Simulation summary

HSE06+D3 predicts that AuCl3 (P21/c, #14) has a volume per atom of 29 Å3/atom. As measured, it has a volume of 26.81 Å³/atom (diffraction).

DFT (r2SCAN) predicts that Zr6FeAl2 (P-62m) has a volume per atom of 20 Å3/atom. In experiments on it, the volume is 20.29 Å³/atom (diffraction).

revTPSS predicts that AlB2-type ScB2 has a volume per atom of 10 Å3/atom. Experimentally, ScB2 (P6/mmm) has a volume of 10.08 Å³/atom (diffraction).

PET-OMat-S+D3(BJ) (machine-learned potential) gives AgK5O2Se (P4/mmm, #123) (-2% uniaxial strain along [001]) a volume per atom of 28 Å3/atom.